First-principles data

As measured, unstrained GaSe (P63/mmc) has a band gap of 1.98 eV (295 K, optical absorption). Calculations on beta-GaSe in P63/mmc (-1.5% uniaxial strain along [1-100]) with r2SCAN+D3(BJ) yield a calculated band gap of 1.49 eV. Measurements on PtAl2 (Fm-3m) find a volume of 17.20 Å³/atom (diffraction). With DFT (LDA), we obtain for fluorite-type platinum dialuminide in Fm-3m a volume of 16.8 Å³ per atom. Calculations on AlLiSe₂ in No. 115 with r2SCAN+rVV10 (remark: without LO-TO splitting) yield a top optical phonon of 464 cm⁻¹. With rMS-RPBEl, we obtain for RbK2YI6 in R-3 (remark: doubtful) a mean electron mass of 3.71 electron masses. With PET-OMat-S (machine-learned potential), we obtain for TiTa<sub>3</sub>Nb<sub>4</sub>Si<sub>4</sub> in C2/m a volume of 16.6 Å³ per atom. With DFT (r2SCAN), we obtain for NaC2O2 in C2/m (remark: doubtful) a hole mass (harmonic mean over directions) of 2.950 m_e. With DFT (r2SCAN), we obtain for Ga<sub>2</sub>Na<sub>2</sub>OSe<sub>3</sub> in C2 (under uniaxial strain of +0.5% in the [010] direction) a lowest optical phonon at the zone centre (negative if imaginary) of 63.83 cm⁻¹, a mean electronic relative permittivity of 4.716 and a long-wavelength refractive index (mean over directions) of 2.172. Calculations on Pb4Zn2Se5Te in P-3m1 (on the lattice of Pb4Cd2Se5Te) with DFT-PBEsol yield a density of states within about 0.4 eV of the Fermi level of 0.089 states/eV per atom.